When ZrSiO4 (I41/amd) is measured, the electronic permittivity is 3.84 (zircon, above 10^12 Hz). zircon (ZrSiO$_4$) (r2SCAN-D4 optimized structure) was studied in r2SCAN, where its high-frequency dielectric constant ε$_∞$ equals 3.87.

NbCuK$_2$S$_4$ (space group Fddd) was studied in rVV10, where its ΔE$_f$ equals -1.1 eV per atom.

In experiments on Cu3KS2 (C2/m), a = 14.773, b = 3.946, c = 8.182 Å (single crystal, X-ray diffraction, on the paper's own axes). Within r²SCANh, Cu$_3$KS$_2$ (space group C2/m) is found to have an a-axis length of 14.607 Å, a lattice constant b of 3.889 Å, a length of lattice vector c of 8.211 Å and a β angle of 113.21 °.

In the lab, CrOCl (Pmmn) shows a formation enthalpy of -139 kcal/mol. Within HSE06+D3, CrOCl (space group Pmmn) is found to have a ΔE$_f$ of -2.0 eV per atom.